At the DFT-PBE level, an atomically thin sheet of Se2Ta (on the lattice of TaS2) shows a density of states within about 0.2 eV of the Fermi level of 0.862 states/eV per atom.
At the WC level, Ag2NiSn (F-43m) (-1.5% uniaxial strain along [001], other dimensions held) shows a density of states within about 0.2 eV of the Fermi level of 0.432 states/eV per atom, a mean Fermi velocity of 7.734 10⁵ m/s, an energy relative to the unstrained cell of 1.261 meV/atom and a uniaxial stress, positive in tension of -1.855 GPa.
According to DFT-PBEsol, F6O4PbZr3 (Fm-3m) (at 4 GPa) has a lowest optical phonon at the zone centre (negative if imaginary) of 61.04 cm⁻¹.
At the GW (G₀W₀@PBE) level, B1 OZn (-3% biaxial strain in the (110) plane, other dimensions held) shows a calculated smallest direct gap of 3.443 eV. Measurements on unstrained OZn (P63mc) find a band gap of 3.44 eV (0 K).
At the rVV10 level, AlCu (P-6m2) (-2.25% uniaxial strain along [0001]) shows a volume of 13.6 Å³ per atom. Measurements on unstrained AlCu (C2/m) find a volume of 14.03 Å³/atom (diffraction).
At the DFT (r2SCAN) level, S5V2 (I4/mmm) (remark: doubtful: it includes the strain energy of another functional's geometry) shows an energy relative to the Cmmm structure of 135.5 meV/atom.
According to DFT-PBEsol, Ba2InSe5Y (Cmc21) (+4.5% biaxial strain in the (001) plane, other dimensions held) has a mean electron mass of 0.21 electron masses.
According to AM05+U, AlO8VZn4 (P2/m) has a calculated band gap of 1.12 eV.
According to PBE+D3(BJ), P-AuBr (-0.8% biaxial strain in the (001) plane) has a lowest optical phonon at the zone centre (negative if imaginary) of 21.39 cm⁻¹, a mean electronic relative permittivity of 6.467 and a long-wavelength refractive index (mean over directions) of 2.543.
At the r2SCAN+D3(BJ)-ATM level, Cl2Li5N (R-3m) (+1.5% uniaxial strain along [1-100], other dimensions held) shows an energy relative to the unstrained cell of 0.845 meV/atom and a uniaxial stress, positive in tension of 1.334 GPa.
At the DFT-PBEsol level, Ag9AuIn2 (P4/mmm) (+1.2% biaxial strain in the (100) plane) shows a volume of 17.5 Å³ per atom.
At the DFT-PBEsol level, AuBa2S4Sb (Pmmm) (at 0.5 GPa) shows a volume of 27.3 Å³ per atom.
According to DFT-PBE, GaO8ScTa2 (Imm2) (at 5 GPa) has a calculated smallest direct gap of 2.447 eV.
At the DFT (r2SCAN) level, TaNbO4 (Pmmm) shows a volume of 11.8 Å³ per atom.
At the DFT-PBE level, CuIn3 (P63/mmc) shows a calculated band gap of 0.00 eV.
At the rev-vdW-DF2 level, hexagonal BN (-1% biaxial strain in the (0001) plane) shows a mean electron mass of 0.52 electron masses.
According to HSE06@PBE, GaIn5P6 (P3m1) (+1.5% uniaxial strain along [0001], other dimensions held) has a calculated band gap of 1.15 eV.
At the revPBE level, Fe4NbSc (P-6m2) shows a density of states within about 0.4 eV of the Fermi level of 0.986 states/eV per atom, a spin polarisation near the Fermi level of -1.98 % and a largest spin moment on one atom of 1.845 μB.
At the DFT-PBEsol level, Ga2AlBN4 (P3m1) (at 8 GPa) shows a volume of 9.5 Å³ per atom.
According to SCAN, ordered InP0.5Sb0.5 (P3m1) (-0.5% biaxial strain in the (11-20) plane) (remark: doubtful: the k-mesh, or the interpolation on it, may be too coarse) has a density of states within about 0.2 eV of the Fermi level of 0.042 states/eV per atom.
According to WC, ordered Zr1.5Ti0.5N (Pm) has a density of states within about 0.4 eV of the Fermi level of 0.536 states/eV per atom.
At the MACE-MPA-0 (machine-learned potential) level, BaFe2HfO6 (R32) shows a volume of 12.4 Å³ per atom.
According to r2SCAN+D3(BJ), TaWMo2S8 (Imm2) has a volume of 18.2 Å³ per atom.
According to revTPSS, ordered VW0.5Mo0.5Te4 (P3m1) (-1% biaxial strain in the (0001) plane) has a net moment of 0.15 μB per atom.